Calculated properties

InN (P63/mmc) by rSCAN => mean atomic volume 13 Å³ per atom [experiment: InN (P63mc): volume 15.39 Å³/atom (diffraction)]
Li5PS4Cl2 (Amm2), -1% biaxial strain in the (001) plane by DFT (PBE) => effective mass of electrons 1.24 m0
MgCo2 (P63/mmc), spins ferromagnetic by WC => net magnetic moment μ 0.7 μB/atom
VTiZrN3 (P3m1), +1.6% uniaxial strain along [1-100], other dimensions held by DFT (LDA) => electronic DOS in a window of about ±0.2 eV centered on the Fermi energy 0.530 states/eV per atom
wurtzite CdS (P63mc), +0.8% biaxial strain in the (0001) plane by DFT (PBE) (remark: doubtful) => ε_s 10 [experiment: unstrained CdS (P63mc): static permittivity 9.53 (compressional-mode transducer orientation)]
ordered Mg0.5Hg0.5I2 (P-4m2), +1.5% biaxial strain in the (001) plane, other dimensions held by PBE+D3(BJ) => frequency of the lowest Γ-point optical mode (negative values denote imaginary frequencies) 17.21 cm⁻¹
ZnCdMgO3 (P3m1), -2% biaxial strain in the (0001) plane by DFT (PBEsol) => mean atomic volume 10 Å³ per atom
SnCa2PBr3 (P4/mmm), -0.75% uniaxial strain along [100] by DFT (r2SCAN) => c 5.873 Å, density ρ 3.787 g/cc, avg. NN distance r_NN 2.938 Å, shortest Br–X distance (X in the first shell) 2.936 Å, d_max from Br to its first coordination shell 2.973 Å, strain averaged over the two transverse directions 0.089 %
HgGa2S4 (Ama2), +2.4% biaxial strain in the (001) plane by DFT (PBE) => computed minimum vertical band gap 0.643 eV [experiment: unstrained HgGa2S4 (thiogallate, I-4): smallest direct gap 2.84 eV (300 K, optical)]
Cu2NiCo (P4mm) by DFT (PBEsol) => computed energy gap 0.0 eV
GaAlO3 (Cm), -0.8% biaxial strain in the (001) plane by DFT (PBE) => mean atomic volume 10 Å³ per atom
rock-salt GaTe (Fm-3m) by PBE+D3(BJ) => total density of states (TDOS) at E_F 0.376 states/eV per atom, average electron speed at the Fermi level 12.05 10⁵ m/s, energy relative to the P63mc phase 53.03 meV atom⁻¹
Zr2N2S (P-3m1), +2.4% biaxial strain in the (11-20) plane, other dimensions held by HSE06@PBE => computed energy gap 1.6 eV [experiment: Zr2N2S (P63/mmc): optical gap 2.9 eV (film, nanostructure, 99 nm, ellipsometry)]
LaCuNCl (R3m) by DFT (PBE) => mean atomic volume 23 Å³ per atom
PtPdSi2 (P21/m), -2% biaxial strain in the (001) plane by MACE-MPA-0 (machine-learned potential) => mean atomic volume 15 Å³ per atom
cubic K3Sb (Fm-3m), at 0.5 GPa by DFT (PBEsol) => mean atomic volume 36 Å³ per atom [experiment: K3Sb (Fm-3m) at ambient pressure: volume 38.29 Å³/atom (diffraction)]
InAuCs2I6 (P4/mmm) by DFT (LDA) => computed energy gap 0.0 eV
CsMnMo2O8 (P-1) by DFT (r2SCAN) => net magnetic moment μ 0.0 μB/atom
low quartz (SiO2), +3% uniaxial strain along [1-100] by GW (G0W0 from PBEsol) => computed energy gap 8.8 eV [experiment: unstrained SiO2 (quartz, P3121): band gap 9.0 eV (approximate)]
Hf2ZrNb2N5 (I4mm) by PET-OMAD-S (machine-learned potential) => mean atomic volume 11 Å³ per atom
ZnMg6S7 (R-3m) by DFT (PBE) (remark: doubtful) => reciprocal of the direction-averaged inverse hole effective mass 1.053 m0
Sn2CuPdAg4 (Pm), -1.5% biaxial strain in the (001) plane by vdW-DF-C09 => electronic DOS in a window of about ±0.2 eV centered on the Fermi energy 0.298 states/eV per atom
Ni3RuSi4 (Pm) by SevenNet-0 (machine-learned potential) => Voigt–Reuss–Hill shear modulus 44.95 GPa, Hill-averaged Young's modulus 123.8 GPa, ν_H 0.377, speed of sound (longitudinal, polycrystalline) 5.962 km/s, transverse elastic wave velocity in the polycrystal 2.651 km/s, Debye temperature (elastic) 382.3 K
PbNbO3 (Pm-3m) by DFT (r2SCAN) => bulk modulus B_0 195 GPa